Calculated properties

According to r2SCAN+rVV10, CdI2-type SnSe2 has a mean atomic volume of 26.4 Å³ per atom. Experiment gives SnSe2 (P-3m1) a volume of 25.64 Å³/atom (diffraction).
At the HSE06@PBE level, calcio-olivine (Ca2SiO4) (+2.4% equibiaxial strain in (010)) shows a calculated minimum direct energy gap of 6.031 eV.
At the PET-MAD-S 1.6 (machine-learned potential) level, MgAl7 (space group R-3m) shows a C44 of 36.86 GPa.
At the DFT (PBE) level, ordered Sn0.25Ge0.5625Si0.1875 (space group Cm) (-3% equibiaxial strain in (100)) shows a mean atomic volume of 24.8 Å³ per atom.